First-principles data

At the r²SCAN level, tetragonal CoSn2 (cobalt distannide) in I4/mcm, no. 140 shows a V/N of 18.1 A^3/atom. Experiment gives it a volume of 18.42 Å³/atom (diffraction).
At the r²SCAN+rVV10 level, V(I)⁰ in monoclinic RbAuI3 in C2/m, no. 12 (iodine chemical potential at its upper limit) shows an E_f of 1.05 eV.
At the r²SCAN+rVV10 level, trigonal SrGeTeO6 in P312, no. 149 shows a V/N of 13.3 A^3/atom. When SrGeTeO6 (P312) is measured, the volume is 13.34 Å³/atom (diffraction).
At the r²SCAN level, CaPt4In6 in I-42m shows a shear modulus μ of 45 GPa and a Young's modulus of elasticity of 118 GPa.
At the r²SCAN level, Sc3SiC in Pm-3m shows a computed band-gap energy of 0.00 eV.
According to band alignment (HSE06, as a correction to r²SCAN), the (001) surface of Bi4Ta2O11 in P-1 (remark: about 1.2 eV less on a face of like energy) has a HSE06 hole injection barrier from InP of 1.94 eV.
According to r²SCAN, monoclinic Sc2V3O8 in C2/m, no. 12 has a shear modulus μ of 77 GPa and a Young's modulus of elasticity of 203 GPa.
At the r²SCAN level, orthorhombic Ca3PtN in Pnma, no. 62 shows a net magnetic moment μ of 0.00 μB per atom.